[HSE12] CaPd₂Sn(10-10) slab [P6₃/mmc, #194], 11.8 Å thick film: calculated E_g = 0.00 eV
[r2SCAN+D3(BJ)] RbTaSBr₄ [C2, #5], neutral bromine vacancy (VBr) (2-fold site), simulation box of 28 atoms: average nearest-neighbor outward relaxation at the defect site = 0.210 angstrom, maximum host-atom displacement = 0.427 angstrom
[MVS] neptunium monosulfide [Fm-3m, #225]: average DOS within approximately ±0.2 eV of the Fermi level = 1.181 states/eV per atom, Fermi velocity averaged over the Fermi surface = 2.484 10⁵ m/s, spin polarisation in the vicinity of the Fermi level = 55.23 %, maximum atom-resolved spin moment = 3.406 μ_B; vs lab value: ordered moment 0.7 μB (for Np)
[HSE06 hybrid DFT] YCuSi [P63/mmc], Ge substituting for Si, 1 in 8: ΔE_sub = -0.14 eV